DFT results

r2SCAN run on bcc Fe (Im-3m) finished: atomic volume = 11.8 Å^3/atom; vs observed: volume = 11.76 Å³/atom (298 K, diffraction)
r²SCAN+rVV10 run on platinum disulfide (P-3m1, #164), 2D form, 1 layer finished: conduction band minimum below the vacuum level = 4.64 eV
PBE+D3(BJ) run on Mg2ZnCl6 (C2/m, #12), 2D form, 2 layers finished: average nearest-neighbor distance ⟨dNN⟩ = 2.485 Å, out-of-plane distance between the outermost atoms = 8.672 Å, mean interlayer spacing ⟨d⟩ = 5.893 Å
PBEsol run on monoclinic wolframite scandium niobate, (001) face, 5.1 Å film finished: ionisation energy = 6.90 eV
PBE run on cobalt(II,III) oxide (Fd-3m, #227), neutral point defect N_i, 28-atom cell finished: largest host-atom relaxation distance = 0.792 Å
PBE run on Zr2CoP (P21/m, #11), (010) face, 5.5 Å film finished: electronic DOS in a window of about ±0.2 eV centered on the Fermi energy = 1.025 states/eV per atom
r2SCAN run on Sn3PbSe4 (Pm-3m, #221) finished: atomic volume = 27.8 Å^3/atom
PBEsol run on PtSeS, 2D form (remark: doubtful: the cell and its end members may not have kept one structure) finished: E_mix (reference: PtS2 and PtSe2 sheets of the same type) = 2.984 meV/atom
PBEsol run on W2MoN3 (Cm, #8), (010) face, 8.6 Å film finished: electron work function = 4.54 eV
HSEsol run on CdCuF4 (I4/mcm, #140) finished: calculated largest Eg near the Fermi energy = 4.844 eV, calculated highest occupied to lowest unoccupied eigenvalue gap = 4.844 eV, max. atomic spin moment ms = 0.814 Bohr magnetons
RPBE run on InAl5P6 (P3m1, #156), neutral point defect V_Al (site 1 of 5), 48-atom cell (remark: doubtful: the moment doesn't fit the electron count, so bands are partly filled on this k-mesh) finished: total spin magnetic moment of the cell = 1.444 Bohr magnetons, max. atomic spin moment ms = 0.168 Bohr magnetons
PBEsol run on Nb6AlAs (Pm-3), P substituting for As, 1 in 4 finished: energy of substitution = -0.37 eV